DFT results

With HISS, we obtain for orthorhombic HfPbS4Sr (Cmmm, orthorhombic) (remark: doubtful) an electron band mass of 0.27 m_0. Calculations on neutral antisite magnesium on the palladium sublattice in rhombohedral Ag2Mg4Pd (R-3m, rhombohedral) (28 atoms/cell) with hybrid DFT (HSE06) yield a density of states within about 0.4 eV of the Fermi energy of 0.279 states/eV per atom. With optB88-vdW, we obtain for a neutral Cd interstitial in Cd3HgSe4 (Pm) (under -1.2% of biaxial strain in the (100) plane ({0001} on the underlying hexagonal axes), 32-atom cell, from the pure elements) (remark: doubtful: it includes the strain energy of another functional's geometry) a formation energy of 0.8 eV. With HSE12, we obtain for tetragonal BaCuSn3 (I4mm, tetragonal) a calculated band gap of 0.0 eV. With hybrid DFT (HSE06), we obtain for rhombohedral ordered PbSe0.4Te0.6 (11-20) (R-3m, rhombohedral) (4.5 Å thick film) a nearest-neighbor distance averaged over all atoms of 2.926 Å, a film thickness t from the outermost nuclear positions of 2.434 Å and a shortest interatomic distance of 2.823 Å. Calculations on tetragonal ordered MgS0.8Se0.2 (100) (I4/mmm, tetragonal) (7.4 Å thick film) with PET-OMat-S (machine-learned potential) yield a surface energy γ of 0.8 J m⁻². Calculations on tetragonal Hf2InZn (110) (P4/mmm, tetragonal) (4.3 Å thick film) with HISS yield a density of states within about 0.2 eV of the Fermi energy of 1.092 states/eV per atom. With hybrid DFT (HSE06), we obtain for cubic CuTe8V4 (001) (F-43m, cubic) (10.7 Å thick film) a density of states within about 0.2 eV of the Fermi energy of 0.301 states/eV per atom, a spin polarization near E_F of 6.62 % and a maximum spin magnetic moment on a single atom of 2.109 Bohr magnetons. Experiment gives BP (F-43m) a smallest direct gap of 4.25 eV (film, photo- and electroreflectance). Calculations on wurtzite BP with DFT-PBEsol yield a calculated minimum vertical band gap of 2.684 eV. Calculations on a neutral nitrogen vacancy (next to 5 Ti) in hexagonal CNNbTi (P-6m2, hexagonal) (36 atoms/cell) with DFT (r2SCAN) yield a density of states within about 0.4 eV of the Fermi energy of 0.454 states/eV per atom. Calculations on La7YHf6 (Amm2) with hybrid DFT (HSE06) yield a calculated band gap of 0.0 eV. Calculations on an indium substitutional on magnesium in tetragonal La5MgSc2 (I4mm, tetragonal) (on 1 of 4 sublattice sites) with hybrid DFT (HSE06) (remark: doubtful: the cells may differ in a second way, such as a distortion that only some of them made, so their differences needn't come from the stated change) yield a ΔE_sub of -0.5 eV.